(110)-oriented FeNi2 surface [I4/mmm], 8.9 Å film by AM05 (remark: doubtful: it includes the strain energy of another functional's geometry) => surface energy 2.9 J/m2
(001)-oriented S surface [Cmmm], 7.7 Å film by r2SCAN => work function 4.9 eV; vs measured: S (Fddd): work function = 5.4 eV
FeTe2, slab model of the (010) surface, about 9 Å thick by PBE => net magnetic moment 0.3 μB/atom
TaN, slab model of the (10-10) surface, about 8 Å thick by PBEsol => lattice constant a 2.898 Å, lattice constant b 5.184 Å, mean distance to the nearest neighbour 2.078 Å, height between the outermost atoms 5.590 Å
AuS, slab model of the (10-10) surface, about 10 Å thick, with Se for the outermost S by PBEsol => density of states within about 0.2 eV of the Fermi level 0.807 states/eV per atom
ordered K0.25Na0.75 [Fm-3m] by PBE => volume 44 Å³/atom
(100)-oriented FeB-type HfSi surface [Pnma], 3.4 Å film by PBEsol => density of states within about 0.2 eV of the Fermi level 0.927 states/eV per atom
(0001)-oriented CaMg2Sb2 surface [P-3m1], 14.9 Å film by HSE06@PBE => ionization energy 4.2 eV
CdZnO2 [P-4m2], neutral Zn vacancy, 32-atom cell by r2SCAN (remark: doubtful) => net spin moment of the cell 1.911 μB
ThSb2 [P4/nmm] by PBEsol => volume 29 Å³/atom; vs measured: volume = 28.97 Å³/atom (diffraction)
NiPd, slab model of the (110) surface, about 8 Å thick ({100} on the underlying cubic axes), with Au for the outermost Ni by PBEsol => net magnetic moment 0.3 μB/atom
Pt3PdSi4 [P21/m] by r2SCAN => density of states within about 0.4 eV of the Fermi level 0.234 states/eV per atom
ordered TlCl0.5Br0.5 [R-3m] by PBE => calculated band gap 2.1 eV
(11-20)-oriented CdSnP2 surface [R3m], 4.2 Å film by PBE => mean distance to the nearest neighbour 2.476 Å, distance between the film's outermost nuclei 2.940 Å, shortest distance between two atoms 2.449 Å
CdInAlO4 [R3m], neutral In-on-Cd antisite, 28-atom cell by PBE => mean outward shift of the defect site's first shell of neighbours -0.073 Å, largest shift of a host atom 0.119 Å
Cr3Si [Pm-3n], neutral Cr-site vacancy (VCr), 32-atom cell, Si-rich by MACE-MPA-0 (machine-learned potential) => formation energy 1.6 eV
(010)-oriented ZnSnAsP surface [Cc], 8.1 Å film by r2SCAN => surface energy 0.7 J/m2
(100)-oriented ordered AlP0.6As0.4 surface [Imm2], 7.9 Å film by LDA (remark: doubtful: it includes the strain energy of another functional's geometry) => surface energy 1.0 J/m2
(100)-oriented ordered Ge0.5Si0.5O2 surface [Cmmm], 9.1 Å film by HSE06@PBE => calculated smallest direct gap 4.524 eV
Al6As5P [Cm] by PET-OMat-S (machine-learned potential) => shear modulus (Hill average) 40.86 GPa, Young's modulus (Hill average) 102.6 GPa, highest zone-centre vibration of the computed cell 396.9 cm⁻¹, energy of mixing from AlP and AlAs in the F-43m structure 2.433 meV/atom, Poisson's ratio (Hill average) 0.255, Vickers hardness (empirical estimate) 6.169 GPa
L12 TaCo3 [Pm-3m], Nb substituting for Ta, 1 in 8 by PBEsol => substitution energy 0.3 eV
MoNbS4 [P-6m2], neutral Mo self-interstitial (Mo_i), 24-atom cell, from the pure elements by optB88-vdW (remark: doubtful: it includes the strain energy of another functional's geometry) => formation energy 0.1 eV
TiW4 [C2/m], (001) surface, 8.2 Å film by PBEsol => mean distance to the nearest neighbour 2.588 Å, distance between the film's outermost nuclei 6.967 Å, shortest distance between two atoms 2.482 Å
PbCdS2 [R-3m] by SCAN => calculated smallest direct gap 1.466 eV